With PBEsol+D3(BJ), we obtain for ordered Mg₀.₅Zn₀.₅O in P-6m2, no. 187 (+0.8% uniaxial strain along [0001]) a volume per atom of 11 Å3/atom.

Calculations on La1 Na1 O6 Ti2 in I-42m, no. 121 (-2.4% biaxial strain in the (100) plane) with SevenNet-l3i5+D3(BJ) (machine-learned potential) yield a volume per atom of 11 Å3/atom.

Calculations on face-centered cubic Rh with DFT (PBEsol) yield a volume per atom of 14 Å3/atom. When it is measured, the volume is 13.75 Å³/atom (diffraction).

Calculations on As1 P1 Si1 Zn1 in I2₁2₁2₁, no. 24 with DFT (PBE) yield a volume per atom of 21 Å3/atom.

With MACE-MPA-0+D3(BJ) (machine-learned potential), we obtain for Ga2 N1 P1 in Pm, no. 6 a volume per atom of 15 Å3/atom.

Calculations on Cd2 O6 Sn1 Ti1 in R3, no. 146 (-2% biaxial strain in the (0001) plane) with PET-OMAD-S (machine-learned potential) yield a volume per atom of 12 Å3/atom.

Calculations on RbLiTa2O6 in P4/mmm with DFT (PBEsol) yield a volume per atom of 13 Å3/atom.

Calculations on Nb1 O5 W1 in I4mm, no. 107 with r2SCAN meta-GGA yield a volume per atom of 18 Å3/atom.

With DFT-LDA, we obtain for tetragonal PbTiO₃ (+1.6% biaxial strain in the (001) plane) a volume per atom of 12 Å3/atom. When unstrained PbTiO3 (P4mm) is measured, the volume is 12.66 Å³/atom (90 K, diffraction).

Calculations on Al1 As3 Ga2 in P3m1, no. 156 with DFT-LDA yield a volume per atom of 22 Å3/atom.

Calculations on F1 H1 Zn1 in F-43m, no. 216 with r2SCAN meta-GGA yield a volume per atom of 10 Å3/atom.

With rigid-ion Morse (force field), we obtain for Ge1 O8 Sn1 Ti2 in Pmmm, no. 47 a volume per atom of 11 Å3/atom.

Calculations on Ag1 Ga1 Se1 Te1 in Pm, no. 6 with DFT (PBEsol) yield a volume per atom of 22 Å3/atom.

Calculations on InAl2N3 in I-4m2 with revPBE yield a volume per atom of 12 Å3/atom.

Calculations on Hf1 Pt7 Si8 in Pm, no. 6 with DFT (PBEsol) yield a volume per atom of 15 Å3/atom.

Calculations on ordered Ge₀.₁₂₅Si₀.₈₇₅ in Amm2, no. 38 with CHGNet 0.3.0 (machine-learned potential) yield a volume per atom of 21 Å3/atom.

With DFT-LDA, we obtain for ordered GaP₀.₅As₀.₅ in Pmn2₁, no. 31 a volume per atom of 21 Å3/atom.

Calculations on ordered AlP₀.₅Sb₀.₅ in P4/mmm, no. 123 (at 1.5 GPa) with DFT (PBEsol) yield a volume per atom of 19 Å3/atom.

Calculations on Ni1 Pd1 in P-3m1, no. 164 with CHGNet 0.3.0 (machine-learned potential) yield a volume per atom of 13 Å3/atom.

Calculations on ordered Cd₀.₅Zn₀.₅Se in R3m, no. 160 with PET-MAD-S 1.6 (machine-learned potential) yield a volume per atom of 26 Å3/atom.

With DFT-LDA, we obtain for shandite Ni₃Sn₂S₂ a volume per atom of 15 Å3/atom. In the lab, Ni3Sn2S2 (R-3m) shows a volume of 16.19 Å³/atom (diffraction).

Calculations on WMo2ReS8 in Cm (-1.5% uniaxial strain along [010]) with PBE+D3(BJ) yield a volume per atom of 17 Å3/atom.

Calculations on ordered InSe₀.₅S₀.₅ in R3m, no. 160 with r2SCAN+D3(BJ) yield a volume per atom of 28 Å3/atom.

With DFT (PBE), we obtain for B2 Co1 Ni2 Pt1 in Fmm2, no. 42 a volume per atom of 10 Å3/atom.